DFT results

At the r2SCANh level, NaSc(SeO3)2 (space group Pnma, No. 62) (on the r2SCAN structure) shows a computed smallest direct band-gap energy Eg,dir of 5.23 eV. Experimentally, NaSc(SeO3)2 (Pnma) has an optical gap of 5.5 eV (298 K, UV-vis diffuse reflectance).
At the GLLB-SC level, olivine-type Mg2GeSe4 (on the r2SCAN structure) shows a computed smallest direct band-gap energy Eg,dir of 2.83 eV. In experiments on Mg2GeSe4 (Pnma), the band gap is 2.02 eV (orthorhombic, single crystal).
According to LC-ωPBE, kesterite Cu2ZnGeS4 (on the r2SCAN structure) has a computed smallest direct band-gap energy Eg,dir of 6.74 eV. Experimentally, Cu2ZnGeS4 (I-4) has a band gap of 2.25 eV (single crystal, spectroscopic ellipsometry at room temperature).
According to revTPSS, bertrandite Be4Si2O7(OH)2 has a computed smallest direct band-gap energy Eg,dir of 6.13 eV.